Computed values

[MACE-MPA-0 (machine-learned potential)] GeSi2O6 (C2), +1.6% uniaxial strain along [001]: energy relative to the unstrained cell = 1.007 meV/atom, uniaxial stress, positive in tension = 1.476 GPa
[GGA-PBE] BiInSe3, sheet, +1.6% biaxial strain in its plane (remark: without LO-TO splitting): highest zone-center phonon = 181 cm⁻¹
[PET-MAD-S 1.6 (machine-learned potential)] TiPdSi2 (Pmn21), -1% uniaxial strain along [001]: volume = 14.2 Å³ per atom
[DFT-LDA] SnSi2 (I-4m2), +1.6% biaxial strain in the (110) plane, other dimensions held (remark: without LO-TO splitting): highest zone-center phonon = 436 cm⁻¹
[PET-OMat-S (machine-learned potential)] Co4B3 (C2/c): lowest optical phonon at the zone centre (negative if imaginary) = 111.1 cm⁻¹
[PBE+D3(BJ)] zinc germanium nitride (R3m): elastic constant C44 = 67.97 GPa, Poisson's ratio (Hill average) = 0.284, longitudinal speed of sound in a polycrystal = 6.572 km/s, transverse speed of sound in a polycrystal = 3.608 km/s, elastic Debye temperature = 525.4 K
[PET-OMat-S (machine-learned potential)] Li2TaOsO6 (R3), +1.2% biaxial strain in the (0001) plane: volume = 10.7 Å³ per atom
[GGA-PBEsol] InGa2P3 (Imm2), at 8 GPa: calculated band gap = 1.23 eV
[GFN1-xTB (tight binding)] Pb5CdSe6 (C2/m): shear modulus (Hill average) = 28.41 GPa, Young's modulus (Hill average) = 70.55 GPa, Poisson's ratio (Hill average) = 0.242, longitudinal speed of sound in a polycrystal = 3.116 km/s, transverse speed of sound in a polycrystal = 1.818 km/s, elastic Debye temperature = 202.3 K
[GGA-PBEsol] potassium cobalt fluoride (P4/mmm), at 4.5 GPa: magnetic moment = 0.00 μB per atom
[MACE-MPA-0 (machine-learned potential)] Ti2CuAl3 (Cm), -1.5% biaxial strain in the (010) plane: energy relative to the unstrained cell = 3.313 meV/atom, mean in-plane stress, positive in tension = -2.380 GPa
[PBE+D3(BJ)] ordered W0.5Mo0.5SSe (P-6m2), +1% biaxial strain in the (0001) plane: lowest optical phonon at the zone centre (negative if imaginary) = 28.64 cm⁻¹
[GGA-PBEsol] ordered InP0.25As0.25Sb0.5 (P3m1), -0.75% biaxial strain in the (0001) plane: volume = 30.0 Å³ per atom
[revPBE] SnO2 (P3221): calculated band gap = 1.97 eV; vs experiment: SnO2 (rutile, P42/mnm): band gap = 3.54 eV (298 K, direct)
[PBE+D3(BJ)] cinnabar-type mercury selenide (P3221): lattice constant a = 4.280 Å, lattice constant c = 9.769 Å, density = 8.985 g/cm³, mean distance to the nearest neighbour = 2.554 Å, shortest distance from Hg to its first shell of neighbours = 2.554 Å, longest distance from Hg to its first shell of neighbours = 2.554 Å; vs experiment: HgSe (sphalerite, F-43m): density = 8.25 g/cm³
[GGA-PBEsol] Mn3Co6Ga2Si (I4/mmm): density of states within about 0.4 eV of the Fermi level = 0.493 states/eV per atom, spin polarisation near the Fermi level = 67.71 %, largest spin moment on one atom = 2.800 μB
[PET-OMAD-S (machine-learned potential)] ordered Ta0.5Nb0.5N (P3m1): volume = 10.5 Å³ per atom
[HSE06@PBE] Cs4BaBr6 (R-3c), +3.6% uniaxial strain along [11-20]: calculated band gap = 5.32 eV
[PET-OMAD-S (machine-learned potential)] ordered Cs0.5Na0.5Cl (R-3m), +3% biaxial strain in the (0001) plane: energy relative to the unstrained cell = 3.908 meV/atom, mean in-plane stress, positive in tension = 0.685 GPa
[DFT-LDA] potassium tetrachloropalladate(II) (P4/mmm) (remark: without LO-TO splitting): highest zone-center phonon = 346 cm⁻¹; vs experiment: highest zone-centre phonon = 336 cm⁻¹ (vibrational spectroscopy)
[GGA-PBE] Co9Cu (Amm2): calculated band gap = 0.00 eV
[rSCAN] ordered In0.5Ga0.5N (P63mc), at 4 GPa: hole mass (harmonic mean over directions) = 0.743 m_e
[DFT-LDA] InScS3, sheet, on the lattice of BiScS3: ionization energy = 6.90 eV
[PW91] WVSi2 (Pmm2), +3.6% biaxial strain in the (010) plane, other dimensions held: density of states within about 0.2 eV of the Fermi level = 0.665 states/eV per atom, mean Fermi velocity = 3.235 10⁵ m/s
[GGA-PBE] TiBiSc2O6 (R32), at 4 GPa: lattice constant a = 5.577 Å, lattice constant c = 13.85 Å, density = 5.911 g/cm³, mean distance to the nearest neighbour = 2.000 Å, shortest distance from Ti to its first shell of neighbours = 1.862 Å, longest distance from Ti to its first shell of neighbours = 1.862 Å
[HSE06@PBE] ordered SnGe0.5Si1.5N4 (Pm): calculated band gap = 3.24 eV
[PET-MAD-S 1.6 (machine-learned potential)] CuZnGaSb2 (Pmmm): formation energy = 0.22 eV per atom
[GGA-PBE] Hf2TiSiO8 (I-4m2): electron effective mass = 1.71 electron masses
[GGA-PBE] gallium antimonide-I: density = 5.311 g/cm³, mean distance to the nearest neighbour = 2.689 Å, lattice constant a = 6.210 Å, mean distance from the Sb site to its 4 nearest neighbours = 2.689 Å; vs experiment: density = 5.61 g/cm³ (300 K), a = 6.095 Å (298 K)
[GFN1-xTB (tight binding)] GeSi5C6 (P3m1), -3% biaxial strain in the (0001) plane: lowest optical phonon at the zone centre (negative if imaginary) = 103.2 cm⁻¹
[GGA-PBEsol] CoTa2O6 (C2/m), -1.6% biaxial strain in the (001) plane (remark: doubtful: the gap is so narrow that the bands may be crossed or inverted): calculated band gap = 0.14 eV; vs experiment: unstrained CoTa2O6 (trirutile, P42/mnm): band gap = 3.22 eV (powder, UV-Vis diffuse reflectance)
[DFT-LDA] A15 trichromium silicide, +6.75% shear strain between [110] and [001]: density of states within about 0.2 eV of the Fermi level = 0.683 states/eV per atom